Calculated properties

CuAu-type copper indium sulfide by PBE0 -> calculated least direct gap 1.85 eV, density 4.69 g/cm³, energy above competing phases -80 meV/atom; vs experiment: CuInS2 (chalcopyrite, I-42d): density 4.75 g/cm³; CuInS2 (tetragonal, I-42d): band gap 1.5 eV (direct)
orthorhombic Na2SrGeS4 (Fmm2, No. 42) by HSEsol -> calculated least direct gap 3.47 eV, density 3.15 g/cm³, energy above competing phases 29 meV/atom; vs experiment: Na2SrGeS4 (R3c): band gap 3.8 eV (powder, optical absorption edge); Na2SrGeS4 (trigonal, R3c): density 2.998 g/cm³ (calculated from lattice parameters)
BaY2GeO3N2 (Fmmm) by PBE0 -> calculated least direct gap 4.40 eV, calculated band gap with spin-orbit coupling 4.14 eV, density 6.25 g/cm³, energy above competing phases 163 meV/atom
monoclinic bismuth phosphate (P21/m, No. 11) by HSE06 hybrid DFT -> calculated least direct gap 5.52 eV
chalcopyrite GaAlAs2 by HSE06 hybrid DFT -> calculated least direct gap 2.08 eV, calculated band gap with spin-orbit coupling 1.97 eV, density 4.46 g/cm³, energy above competing phases 4 meV/atom
Pr10Ge6O27 (P1) by HSE06 hybrid DFT (remark: 4f levels left out) -> calculated least direct gap 5.18 eV
rhombohedral SnGeTe2 (R3m, No. 160) by HSE06 hybrid DFT -> calculated least direct gap 0.87 eV, calculated band gap with spin-orbit coupling 0.46 eV
hexagonal Zn3BN3 (P63/m, No. 176) by HSE06 hybrid DFT -> calculated least direct gap 2.89 eV
InGaTeSe (P-6m2) by HSE06 hybrid DFT -> calculated least direct gap 1.05 eV, calculated band gap with spin-orbit coupling 0.94 eV
cubic thorium(IV) nitride (I-43d, No. 220) by HSE06 hybrid DFT -> calculated least direct gap 2.79 eV, density 11.36 g/cm³, energy above competing phases 111 meV/atom; vs experiment: Th3N4 (hexagonal, R-3m): density 10400 kg/m³
Mg2CdH6 (P42/mnm) by HSEsol -> calculated least direct gap 4.10 eV, calculated band gap with spin-orbit coupling 3.30 eV, density 2.94 g/cm³, energy above competing phases 100 meV/atom
trigonal Mo2Te3Se (P3m1, No. 156) by HSE06 hybrid DFT -> calculated least direct gap 1.14 eV, calculated band gap with spin-orbit coupling 0.94 eV
anatase-type tin dioxide by HSE06 hybrid DFT -> calculated least direct gap 3.95 eV, calculated band gap with spin-orbit coupling 3.47 eV, density 6.17 g/cm³, energy above competing phases 67 meV/atom; vs experiment: SnO2 (cassiterite, P42/mnm): density 7 g/cm³ (synthetic); SnO2 (phase not stated): band gap 3.6 eV (macroscopic bulk); SnO2 (rutile, P42/mnm): band gap 3.5 eV
Li2TiGeO5 (P4/nmm) by HSE06 hybrid DFT -> calculated least direct gap 5.84 eV
monoclinic La2Ta2O7Br2 (C2/m, No. 12) by HSE06 hybrid DFT -> calculated least direct gap 3.64 eV
cubic Na2Sn2W3O12 (I213, No. 199) by HSE06 hybrid DFT -> calculated least direct gap 4.24 eV, calculated band gap with spin-orbit coupling 4.03 eV
monoclinic B2TeF6 (C2, No. 5) by HSE06 hybrid DFT -> calculated least direct gap 2.13 eV
rhombohedral HoInS2 (R-3m, No. 166) by HSE06 hybrid DFT (remark: 4f levels left out) -> calculated least direct gap 2.59 eV, calculated band gap with spin-orbit coupling 1.43 eV
hexagonal Mg2TeSe (P-6m2, No. 187) by HSE06 hybrid DFT -> calculated least direct gap 2.20 eV, calculated band gap with spin-orbit coupling 1.58 eV
hexagonal Sr5AgAs3 (P63/mcm, No. 193) by HSE06 hybrid DFT -> calculated least direct gap 0.47 eV, calculated band gap with spin-orbit coupling 0.46 eV, density 4.70 g/cm³, energy above competing phases 83 meV/atom
Cs4TaAsS3 (P1) by HSE06+D3 -> calculated least direct gap 2.65 eV, calculated band gap with spin-orbit coupling 2.56 eV, density 4.69 g/cm³, energy above competing phases 60 meV/atom
orthorhombic RuOsTe4 (P21212, No. 18) by HSE06 hybrid DFT -> calculated least direct gap 1.66 eV, calculated band gap with spin-orbit coupling 1.05 eV
hexagonal LaTa3W3MoSe14 (P-6, No. 174) by HSE06 hybrid DFT -> calculated least direct gap 1.63 eV, calculated band gap with spin-orbit coupling 1.17 eV
CuF3 (Fd-3m) by r2SCAN meta-GGA -> calculated least direct gap 1.19 eV